crystal; symmetry; case; method; remark; result; experimental value
MgY2Sc; P4mm; -; DFT-LDA; -; mean density of states in a window of roughly ±0.4 eV centred on E_F 1.456 states/eV per atom; -
monoclinic Pb₆Se₅; C2/m; -; GGA-PBEsol; -; heat of formation -0.40 eV per atom; -
monoclinic Cu₂GeTe₃; Cm; Si dopant on a Te site (next to 2 Cu and 2 Ge), 1 out of 15; HSE; -; mean density of states in a window of roughly ±0.4 eV centred on E_F 0.186 states/eV per atom; -
InGa2As3; P-4m2; neutral Ga interstitial, 24-atom cell, from the pure elements; r²SCAN; -; defect formation enthalpy ΔH_f 2.89 eV; -
trigonal TiNbCAs; P3̄m1; B dopant on a C site (next to 6 Nb), 1 out of 8; HISS; -; mean density of states in a window of roughly ±0.4 eV centred on E_F 0.191 states/eV per atom; -
monoclinic Hf₂Ta₃VC₆ (100) surface; C2/m; 14.1-Å-thick slab; GGA-PBEsol; -; mean density of states in a window of roughly ±0.2 eV centred on E_F 0.390 states/eV per atom; -
trigonal NaCrSe₂; P3̄m1; -; PBEsol+SOC; -; "maximum site-projected spin moment 2.998 Bohr magnetons; largest orbital moment magnitude on any atom 0.003 Bohr magnetons"; NaCrSe2 (R-3m): ordered moment = 2.36 μB (for Cr, powder neutron diffraction)
α-cristobalite SiO₂; -; Pb dopant on a Si site, 1 out of 8; r²SCAN; -; "unit-cell parameter a 5.058 Å; lattice parameter c 7.103 Å; mean dopant-site bond length (CN = 4) 2.032 Å; atomic volume change ΔΩ/Ω_0 5.611 %"; -
TaIr3; R-3m; (0001) surface, 4.5 Å film; r²SCAN; -; surface formation energy 2.74 J/m²; -
triclinic Hf₂Nb₂C₃; P1̄; -; r²SCAN; -; average volume per atom 13.4 Å³/atom; -
trigonal Mg₂Ga₂S₂Se₃; P3̄m1; atomically thin sheet, 2 ML; r2SCAN+D3(BJ); -; CBM effective mass 0.15 m_0; -
CeO2; -; (111) film, about 9 Å thick, with Se for the outermost O; HISS; -; calculated E_g (direct) 1.567 eV; -
orthorhombic AgCuAu₂Sn₂; Cmme; -; vdW-DF3-opt2; -; mean density of states in a window of roughly ±0.4 eV centred on E_F 0.326 states/eV per atom; -
Ti2ZnSn; P4/mmm; -; HSE; -; mean density of states in a window of roughly ±0.4 eV centred on E_F 0.514 states/eV per atom; -
orthorhombic BaYNO (100) surface; Pca2₁; 3.6-Å-thick slab; SevenNet-0+D3(BJ) (machine-learned potential); -; surface formation energy 0.79 J/m²; -
trigonal ZrCo₂P₂ (112̄0) surface; P3̄m1; 3.6-Å-thick slab; r²SCAN; -; calculated energy gap 0.00 eV; -
tetragonal SrLaRu₂Ge₂; P4mm; Ba dopant on a La site, 1 out of 4; r2SCAN+SOC; doubtful: it includes the strain energy of another functional's geometry; substitution energy E_sub 0.70 eV; -
cubic CuInAl₄O₈; F4̄3m; neutral Cu vacancy, 56-atom supercell, referenced to the pure elements; GGA-PBEsol; -; defect formation enthalpy ΔH_f 0.02 eV; -
tetragonal LaRu₂SiAs; I4mm; -; OFR2; doubtful: it includes the strain energy of another functional's geometry; heat of formation -0.88 eV per atom; -
triclinic Fe₃PdPtNi₂; P1̄; -; EAM (force field); -; average volume per atom 12.1 Å³/atom; -
beta-As₂Te₃; R3̄m; Cr dopant on a Te site (3-fold site), 1 out of 21; GGA-PBEsol; doubtful: the moment doesn't fit the electron count, so bands are partly filled on this k-mesh; "net spin magnetic moment per cell 3.302 Bohr magnetons; maximum site-projected spin moment 3.720 Bohr magnetons"; -
triclinic Ta₈Nb₅; P1̄; -; AM05; -; mean density of states in a window of roughly ±0.4 eV centred on E_F 1.312 states/eV per atom; -
Fe4Co3NiB4; Amm2; Mo substituting for Fe (site 2 of 3), 1 in 12; HSE; -; "mean density of states in a window of roughly ±0.4 eV centred on E_F 0.251 states/eV per atom; spin polarization near the Fermi level -13.00 %; net spin magnetic moment per cell 47.53 Bohr magnetons; maximum site-projected spin moment 3.113 Bohr magnetons"; -
hexagonal Cr₂GaN; P6₃/mmc; Al dopant on a Cr site, 1 out of 16; BEEF-vdW; doubtful: the cells may be in different spin or electronic states, so their differences needn't come from the stated change; "mean density of states in a window of roughly ±0.4 eV centred on E_F 0.708 states/eV per atom; spin polarization near the Fermi level 8.52 %; net spin magnetic moment per cell 10.41 Bohr magnetons; maximum site-projected spin moment 1.865 Bohr magnetons"; -
Ta₃Al; -; (010)-oriented slab, thickness ≈ 10 Å, indices referred to the ordered cell; GGA-PBEsol; -; "unit-cell parameter a 4.657 Å; b-axis lattice constant 6.164 Å; mean nearest-neighbour (NN) spacing 2.743 Å; distance between the outermost atomic planes 7.193 Å"; -
YTaN2O; Ima2; -; GGA-PBEsol; -; calculated energy gap 1.04 eV; YTaN2O (alloy, Pnma): band gap = 2.1 eV (diffuse reflectance)
tetragonal La₂CdZnAs₂O₂; P4̄m2; neutral native O interstitial, supercell of 32 atoms; r²SCAN; -; maximum displacement of a host atom from its unrelaxed position 0.540 Å; -
rhombohedral TiMoC; R3m; -; PET-OMat-S (machine-learned potential); doubtful: the cell is unstable against strain in DFT; "C44 20.78 GPa; Poisson's ratio (Voigt–Reuss–Hill average) 0.388; polycrystalline longitudinal elastic wave velocity v_l 6.314 km s⁻¹; v_t (polycrystal) 2.699 km s⁻¹; Debye temperature from elastic constants 388.7 K"; -
monoclinic Co₄Ni (100) surface; C2/m; 7.1-Å-thick slab; MACE-MPA-0 (machine-learned potential); -; surface formation energy 2.49 J/m²; -
cubic Ta₃Zn₂N (001) surface; P4₁32; 3.5-Å-thick slab; GGA-PBEsol; -; surface formation energy 2.96 J/m²; -
hexagonal Ba₄CaInAl₅; P6̄m2; neutral Ba vacancy (14-fold site), supercell of 44 atoms; r2SCAN+SOC; -; mean density of states in a window of roughly ±0.4 eV centred on E_F 0.581 states/eV per atom; -
L12 TiPd₃; Pm3̄m; Cu dopant on a Ti site, 1 out of 8; GGA-PBEsol; -; mean density of states in a window of roughly ±0.4 eV centred on E_F 0.459 states/eV per atom; -